1. inverse Heusler Fe2CoGa: r²SCAN theoretical band-gap energy 0.00 eV
2. cubic Sr26PbO27 (strontium lead oxide) (Fm-3m): r2SCAN0 theoretical band-gap energy 4.80 eV
3. cubic Cs2NaInF6 (cesium sodium indium fluoride) (Fm-3m): r2SCAN0 theoretical band-gap energy 9.29 eV
4. orthorhombic La1 O1 P1 (Cmcm): HSE06 theoretical band-gap energy 0.00 eV
5. tetragonal KLiTe (potassium lithium telluride) (P4/nmm): HSE06+D3 theoretical band-gap energy 3.67 eV
6. CdZr(AsO4)2 (I-4m2): HSE06 theoretical band-gap energy 5.21 eV
7. cubic InAl3As4 (indium aluminum arsenide) (P-43m), start: r²SCAN: GW (G0W0@r2SCAN) theoretical band-gap energy 2.44 eV
8. La6IrO12 (R-3): HSE06 theoretical band-gap energy 2.26 eV
9. orthorhombic BaPbO3 (barium lead oxide) (Imma): r2SCAN+rVV10 theoretical band-gap energy 0.29 eV
10. monoclinic CsGaS3 (cesium gallium sulfide) (P21/c): HSE06 theoretical band-gap energy 3.66 eV [observed: band gap = 2.78 eV (powder, optical absorption edge)]
11. monoclinic Al2 O7 Si1 Sr2 (P21): HSE06 theoretical band-gap energy 6.02 eV [observed: Al2 O7 Si1 Sr2 (tetragonal, P-421m): optical gap = 5.72 eV (powder, host absorption edge, undoped, diffuse reflectance)]
12. triclinic Ag5Au3S4 (silver gold sulfide) (P1): G0W0 with spin-orbit coupling theoretical band-gap energy 1.81 eV
13. monoclinic BiScO4 (bismuth scandium oxide) (P2/c): HSE06 with spin-orbit coupling theoretical band-gap energy 2.63 eV
14. Ca2Pt2Sn3 (Cmcm): r2SCAN+rVV10 theoretical band-gap energy 0.00 eV
15. triclinic HfHg7As16 (hafnium mercury arsenide) (P1): HSE06 theoretical band-gap energy 0.00 eV
16. AgIn2SbTe2 (I-4m2): HSE06 theoretical band-gap energy 0.45 eV